Compound, Space group, Case, Method, Remark, Result, observed
AlSb, F-43m, +1.5% biaxial strain in the (110) plane, PBEsol, without LO-TO splitting, highest phonon wavenumber at q = 0 (without LO–TO splitting) 307 cm-1, unstrained AlSb (F-43m): highest zone-centre phonon = 319 cm⁻¹ (infrared reststrahlen reflectivity)
In2AlP2As, P3m1, "-4.5% biaxial strain in the (0001) plane, other dimensions held", M06, -, theoretical band-gap energy 2.5 eV, -